L21 MnCo2Sn, +3% uniaxial strain along [110], other dimensions held
functional: DFT-LDA
net magnetic moment μ: 1.3 μB/atom
experiment: unstrained MnCo2Sn (Fm-3m): saturation moment per atom = 1.258 μB (5 K, SQUID magnetometry)

GdCoSi3 (Fmm2)
functional: PBEsol+SOC
net magnetic moment μ: 1.4 μB/atom

tetragonal VMnRu2 (#123)
functional: GGA-PBEsol
net magnetic moment μ: 0.9 μB/atom

L10 IrMn (#123), +2.25% uniaxial strain along [001], other dimensions held
functional: SCAN
net magnetic moment μ: 0.0 μB/atom

tetragonal Pd5Ni (#123)
functional: HISS
net magnetic moment μ: 0.5 μB/atom

rhombohedral lanthanum ferrite, -2% uniaxial strain along [0001]
functional: r²SCAN-L
net magnetic moment μ: 0.8 μB/atom
experiment: unstrained LaFeO3 (orthorhombic perovskite, Pnma): saturation moment per atom = 0.0088 μB (single crystal, in a saturating field, weak ferromagnetic moment of canted antiferromagnet, bulk)

tetragonal Au2MnGeS4 (#82)
functional: r²SCAN
net magnetic moment μ: 0.0 μB/atom

orthorhombic W3Mn (#65)
functional: GGA-PBEsol
net magnetic moment μ: 0.4 μB/atom

trigonal Mn3VSe8 (#164)
functional: vdW-DF-cx
net magnetic moment μ: 0.8 μB/atom

orthorhombic VFeIrPt (#47)
functional: PBEsol+SOC
remark: doubtful
net magnetic moment μ: 0.4 μB/atom

rhombohedral KIrF6 (potassium hexafluoroiridate(V)) (#166)
functional: PBEsol+SOC
net magnetic moment μ: 0.1 μB/atom

FeV (Pm-3m), -2% biaxial strain in the (001) plane
functional: GGA-PBEsol
net magnetic moment μ: 0.4 μB/atom
experiment: unstrained FeV (Pm-3m): net moment = 0.41 μB/atom (roughly)